Computed values

LaTl$_{2}$ [Imma, #74]
functional: r2SCAN
volume: 30 Å^3/atom

K$_{3}$AlP$_{2}$ [Ibam, #72]
functional: r2SCAN
volume: 29 Å^3/atom
experimental value: K3AlP2 (P-1): volume 29.67 Å³/atom (diffraction)